DFT results

1. rocksalt AgCl in Fm-3m, cubic: vdW-DF2 longitudinal sound speed 3.14 km s⁻¹, vT 1.27 km s⁻¹, Debye temperature 148 K; vs measured: longitudinal speed of sound = 3.132 km/s (rock salt, 293 K, Hill average of single-crystal constants, ultrasonic pulse), transverse speed of sound = 1.194 km/s (rock salt, 295 K, Hill average of single-crystal elastic constants, ultrasonic pulse), Debye temperature = 183 K (298 K, calorimetric, fitted to room-temperature data)
2. Pb2Pd in I4/mcm, tetragonal: revTPSS atomic volume 23 Å^3/atom; vs measured: volume = 22.95 Å³/atom (diffraction)
3. rutile GeO2: optB86b-vdW atomic volume 10 Å^3/atom; vs measured: volume = 9.22 Å³/atom (diffraction)
4. U3Si in I4/mcm: HSE06+D3 cell parameter a 5.894 Å, lattice parameter c 8.348 Å; vs measured: a = 6.029, c = 8.696 Å (tI16)
5. Bi4Pb7Se13 in C2/m, monoclinic: LAK cell parameter a 14.647 Å, unit-cell edge length b 4.358 Å, lattice parameter c 24.593 Å, crystallographic angle β 96.94 °; vs measured: a = 13.991, b = 4.262, c = 23.432 Å (300 K, on the paper's own axes)
6. rocksalt DyAs: B3LYP atomic volume 25 Å^3/atom; vs measured: volume = 24.14 Å³/atom (diffraction)
7. dhcp La: PBEsol atomic volume 34 Å^3/atom; vs measured: volume = 37.42 Å³/atom (diffraction)
8. xenotime-type LuPO4: r2SCAN orientation-averaged shear modulus G 74.8 GPa, E_iso 194 GPa, Poisson's ratio (polycrystalline average) 0.300, elastic modulus C11 305 GPa, elastic modulus C12 31.1 GPa, elastic modulus C13 106 GPa; vs measured: shear modulus = 73.3 GPa (Hill average of elastic constants measured by Brillouin scattering), Young's modulus = 192.1 GPa (Hill average of elastic constants measured by Brillouin scattering), Poisson's ratio = 0.31 (Hill average of elastic constants measured by Brillouin scattering), C11 = 320 GPa (Brillouin scattering), C12 = 36 GPa (Brillouin scattering), C13 = 115 GPa (Brillouin scattering)
9. honeycomb IrLi2O3: PBEsol atomic volume 9 Å^3/atom
10. perovskite ScSmO3: RPBE high-frequency dielectric constant 4.79
11. BiPS4 in Ibca: revPBE+D3 atomic volume 22 Å^3/atom; vs measured: volume = 24.13 Å³/atom (diffraction)
12. NiBaF4 in Cmc2_1, orthorhombic: HSE06 atomic volume 15 Å^3/atom; vs measured: volume = 14.59 Å³/atom (296 K, diffraction)
13. monoclinic W2YbKO8: PBE atomic volume 14 Å^3/atom
14. NiO in Fm-3m: B3LYP ΔHf -1.4 eV per atom; vs measured: formation enthalpy = -58.4 kcal/mol (NaCl type, 298 K)
15. gamma-CuCl: LAK TO(Γ) frequency 120 cm^-1; vs measured: zone-centre TO phonon = 158 cm⁻¹ (zincblende, 40 K)
16. magnesite (MgCO3): PBE computed band gap 5.0 eV
17. FeLa4Sb2Se10 in Pbcm, orthorhombic: r2SCANh cell parameter a 15.681 Å, unit-cell edge length b 7.983 Å, lattice parameter c 13.983 Å; vs measured: a = 15.596, b = 7.869, c = 13.96 Å (293 K, diffraction, on the paper's own axes)
18. KV2O13I3 in Ima2, orthorhombic, structure relaxed at the r²SCAN level: r2SCAN0 computed minimum direct band gap 3.72 eV
19. MnNa2Ge2Se6 in I4/mcm, tetragonal, structure from r2SCAN with the rVV10 vdW correction: r2SCANh computed minimum direct band gap 2.31 eV
20. rocksalt LuN: HSEsol computed minimum direct band gap 1.45 eV; vs measured: smallest direct gap = 1.6 eV (optical interband edge)
21. orthorhombic GeS in Pnma, orthorhombic, structure from r2SCAN with the rVV10 vdW correction: HSE06 (remark: on the structure from r²SCAN+rVV10) high-frequency dielectric constant 10.2; vs measured: electronic permittivity = 14.8 (along c)
22. NbInCa2O6 in P2_1/c, monoclinic: B3LYP computed minimum direct band gap 5.46 eV
23. GaYBa2Te5 in Cmc2_1, orthorhombic: B3LYP cell parameter a 4.545 Å, unit-cell edge length b 21.025 Å, lattice parameter c 14.538 Å; vs measured: a = 4.441, b = 20.035, c = 14.053 Å (153 K, diffraction, on the paper's own axes)
24. B1 BaO: r2SCAN, at 300 K with vibrations atomic volume 22 Å^3/atom